First-principles data

| formula | space group | observed | functional | remark | average volume per atom [Å^3/atom] |
|---|---|---|---|---|---|
| Sc<sub>4</sub>Cu<sub>2</sub>ZnAl | R-3m, No. 166 | - | PET-MAD-S 1.6 (machine-learned potential) | - | 18.0 |
| Li8Te3S | Pm-3m | - | GGA-PBEsol | - | 20.4 |
| In<sub>4</sub>GaScN<sub>6</sub> | Pmm2, No. 25 | - | MACE-MPA-0 (machine-learned potential) | - | 15.1 |
| Rb<sub>4</sub>AlIn<sub>3</sub>Bi<sub>4</sub>H<sub>4</sub> | P3m1, No. 156 | - | HSE06 hybrid DFT | - | 30.7 |
| Cs2TcBr6 | Fm-3m | - | mBEEF | - | 36.7 |
| CaCoS<sub>2</sub> | Pmmn, No. 59 | - | PET-OMat-S (machine-learned potential) | - | 18.2 |
| Zr<sub>3</sub>S<sub>5</sub>Te | P31m, No. 157 | - | HSE06+D3 | - | 25.2 |
| Sr<sub>4</sub>PBr<sub>5</sub> | C2/m, No. 12 | - | GGA-PBEsol | - | 34.7 |
| MgCd<sub>7</sub>Ga | Fmm2, No. 42 | - | r2SCAN meta-GGA | - | 21.1 |
| CsTlTcFCl<sub>5</sub> | Imm2, No. 44 | - | GGA-PBEsol | - | 25.9 |
| K<sub>2</sub>RuBr<sub>6</sub> | C2/m, No. 12 | - | r2SCAN meta-GGA | - | 30.9 |
| YCuSi | P63/mmc | volume 18.49 Å³/atom (diffraction) | GGA-PBEsol | - | 18.0 |
| Ca<sub>2</sub>Rh<sub>2</sub>Zn | C2/c, No. 15 | - | MACE-MPA-0 (machine-learned potential) | - | 21.1 |
| MgZn<sub>5</sub>Ge<sub>3</sub>O<sub>12</sub> | P1, No. 1 | - | r2SCAN meta-GGA | - | 13.3 |
| Fe<sub>3</sub>Pt<sub>2</sub> | I4/mmm, No. 139 | - | GGA-PBEsol | doubtful: it relaxed to a cell whose proportions differ from the given one's by over 8% | 13.1 |
| YIr4Ga6 | I-42m | - | GGA-PBEsol | - | 17.7 |
| TaMo<sub>3</sub>Rh<sub>2</sub>Co<sub>2</sub> | Fmm2, No. 42 | - | GAM | - | 14.2 |
| Ru<sub>2</sub>CoAl<sub>2</sub> | I4/mmm, No. 139 | - | DFT-LDA | - | 12.7 |
| V<sub>4</sub>Cr<sub>5</sub> | C2/m, No. 12 | - | GGA-PBEsol | - | 11.8 |
| KHSe<sub>3</sub> | P-1, No. 2 | - | GGA-PBEsol | - | 25.5 |
| CaAgCu2Ni2 | Imm2 | - | HSE06 hybrid DFT | - | 14.7 |
| LaTlSSe | R3m, No. 160 | - | HSE06 hybrid DFT | - | 31.0 |
| zinc metastannate | R3m, No. 160 | - | rev-vdW-DF2 | - | 12.8 |
| LuNi<sub>4</sub>Cd | F-43m, No. 216 | - | r2SCAN meta-GGA | - | 13.8 |
| FeCu2Co2Pt4 | Cm | - | GGA-PBEsol | - | 13.0 |
| BiSb<sub>2</sub>As<sub>5</sub>Te<sub>6</sub> | Pm, No. 6 | - | GGA-PBEsol | - | 27.5 |
| Hf<sub>5</sub>RhSb<sub>2</sub> | I4/mcm, No. 140 | - | MACE-MPA-0 (machine-learned potential) | - | 20.6 |
| Ti3W2Rh | P4/mmm | - | GGA-PBEsol | - | 15.1 |
| Sc<sub>2</sub>Si<sub>3</sub> | Fdd2, No. 43 | - | GGA-PBEsol | - | 16.1 |
| FeNiRh4S8 | F-43m | - | MACE-MPA-0 (machine-learned potential) | - | 16.3 |
| Sc<sub>3</sub>GaO | Cmcm, No. 63 | - | HSE06 hybrid DFT | - | 16.7 |
| RuAg<sub>2</sub>S<sub>2</sub>F<sub>4</sub> | C2/m, No. 12 | - | DFT-LDA | - | 13.7 |